| Formula | Symmetry | Case | Theory | Remark | Result | expt. |
|---|---|---|---|---|---|---|
| trigonal ordered MoS1.5Te0.5 | P3m1, no. 156 | niobium atom occupying a molybdenum lattice site (Nb_Mo) (next to 6 S), 1 out of 8 | r²SCAN+rVV10 | doubtful: it includes the strain energy of another functional's geometry | substitution energy E_sub -1.1 eV | - |
| (111)-oriented CaF2-type nickel disilicide surface | - | 6.3 Å thick | GGA-PBE | - | surface formation energy 1.0 J/m² | - |
| (100)-oriented rutile titanium(IV) oxide surface | P42/mnm, no. 136 | 9.3 Å thick | GGA-PBE | - | VBM depth below vacuum 7.7 eV | TiO2 (P42/mnm): ionisation energy = 7.36 eV (single crystal, (001) face, photoelectron spectroscopy) |
| CdHgS2 | P-4m2 | - | GGA-PBEsol | - | mean atomic volume 25 Å³ per atom | - |
| orthorhombic Hg2SiO4 | Fddd, no. 70 | 2D sheet, layer number N = 1 | HSE06@PBE | - | VBM depth below vacuum 8.0 eV | - |
| rhombohedral MgAg | R-3m, no. 166 | - | PET-OMAD-S (machine-learned potential) | - | elastic stiffness c44 24.40 GPa; ν (Hill average) 0.335; longitudinal acoustic velocity (polycrystalline average) 3.929 km/s; polycrystalline shear wave velocity 1.956 km/s; Debye characteristic temperature from elastic data 248.8 K | - |
| monoclinic Ga3Al3NP5 | Cm, no. 8 | - | GGA-PBE | - | cell parameter a 14.01 Å; b-axis lattice constant 3.787 Å; c 8.995 Å | - |
| cubic Cd4H5F3 | P-43m, no. 215 | - | r²SCAN | - | average ε∞ 5.311; n∞ (orientational average) 2.305; ne − no 0.000 | - |
| YIn2AlO6 | R3 | Ce substituting for Y, 14.3% Ce | r²SCAN | doubtful: the moment doesn't fit the electron count, so bands are partly filled on this k-mesh | computed width of the largest electronic gap close to EF 3.120 eV; computed E_LUMO − E_HOMO 0.000 eV | - |
| cubic ReTe2 (rhenium ditelluride) | Pa-3, no. 205 | (001) surface, 6.5 Å thick | GGA-PBE | - | mean nearest-neighbour (NN) spacing 2.702 Å; film thickness (nucleus to nucleus) 3.542 Å; separation of the closest pair of atoms 2.702 Å | - |
| In5GaTe2Se4 | - | 2D sheet | AM05 | - | electron affinity χ 4.1 eV | - |
| orthorhombic SnSiGeC | Imm2, no. 44 | - | GGA-PBE | - | density of states N(E) averaged over approximately EF ± 0.4 eV 0.328 states/eV per atom; highest phonon frequency at q = 0 for the cell used in the calculation 784.1 1/cm | - |